First-principles data

formula  symmetry  functional  remark  result  observed
SnS2  Fd-3m  r2SCAN meta-GGA  without LO-TO splitting  highest-frequency Γ mode without LO–TO splitting 322 cm^-1  SnS2 (P-3m1): highest zone-centre phonon = 339 cm⁻¹ (single crystal, room-temperature far-infrared reflectivity)
cubic WMo3O8  Pm-3m, #221  SevenNet-l3i5 (machine-learned potential)  doubtful: the cell and its end members may not have kept one structure  mixing energy relative to MoO2 and WO2 in the Fm-3m structure -35.56 meV per atom  -